DFT results

At the HISS level, BaSiN2 (I-42d, tetragonal) shows an atomic volume of 14.2 Å³ per atom. In experiments on BaSiN2 (Cmce), the volume is 15.09 Å³/atom (150 K, diffraction).
According to DFT-HSE06, ordered Ba0.125Sr0.875Sn2 (Pm, monoclinic) has an atomic volume of 33.9 Å³ per atom.